Computed values

HSE06@PBE gives GaB5N6 [P-62m] a calculated smallest direct gap of 5.260 eV.
LDA gives Sb2 Sn1 Te4 [R-3m, No. 166] (+0.8% equibiaxial strain in (0001)) (remark: doubtful: the gap is so narrow that the bands may be crossed or inverted) a calculated smallest direct gap of 0.032 eV.
LDA gives Pt4 S3 Se4 Te1 [Cm, No. 8] (remark: doubtful: it includes the strain energy of another functional's geometry) a formation energy of -0.3 eV/atom.
GGA-PBEsol gives Cr1 Cu1 Te2 [P-3m1, No. 164] a density of states within about 0.2 eV of the Fermi level of 0.319 states/eV per atom, a mean Fermi velocity of 4.216 10⁵ m/s, a spin polarisation near the Fermi level of 61.69 % and a largest spin moment on one atom of 3.060 μB.
Experimentally, ZnGeAs2 (I-42d) has a volume of 22.40 Å³/atom (diffraction). GGA-PBEsol gives chalcopyrite ZnGeAs2 a volume of 22 Å³/atom.
HSE06@PBE predicts that Na2 O1 Se1 [P-6m2, No. 187] has a calculated band gap of 1.3 eV.
MACE-MPA-0 (machine-learned potential) gives Mo1 O2 [P4_2/mnm, No. 136] (same cell size and shape as PbO2) a lowest optical phonon at the zone centre (negative if imaginary) of -205.8 cm⁻¹.
In the lab, unstrained Ba2 O6 Ti1 Zr1 (alloy, Pm-3m) shows a band gap of 3.3 eV (diffuse reflectance). revPBE predicts that Ba2 O6 Ti1 Zr1 [I4mm, No. 107] (same cell size and shape as Pb2ZrTiO6) has a calculated band gap of 2.5 eV.
mBJ gives Cd1 Mn1 Te2 [R3m, No. 160] (ferromagnetic order) a largest spin moment on one atom of 4.379 μB.
RPBE predicts that spinel LiTi2O4 [Fd-3m] (+1.5% biaxial strain in the (001) plane, other dimensions held) has a calculated band gap of 0.0 eV.
GGA-PBEsol gives Co1 Pd1 Pt1 Zn1 [Pmm2, No. 25] (+1% equibiaxial strain in (100)) a density of states at the Fermi level of 0.959 states/eV per atom, a mean Fermi velocity of 2.550 10⁵ m/s, a spin polarisation near the Fermi level of -72.09 % and a largest spin moment on one atom of 1.960 μB.
MACE-MPA-0 (machine-learned potential) predicts that Al1 As2 Ga1 [Cm, No. 8] has a volume of 24 Å³/atom.
GGA-PBE predicts that Al1 As4 In3 [P-43m, No. 215] (same cell size and shape as AlIn3P4) has a calculated smallest direct gap of 0.705 eV.
GGA-PBEsol gives Al1 Co1 [C2/m, No. 12] (treated as non-magnetic) a density of states within about 0.2 eV of the Fermi level of 0.807 states/eV per atom.
GGA-PBEsol predicts that a 2D slab of Ge1 S1 Se1 Sn1 (ε_biax = +4% in plane) (remark: doubtful) has an electron affinity of 3.9 eV.
GGA-PBE gives a 2D slab of In1 Te1 an ionization energy of 5.4 eV.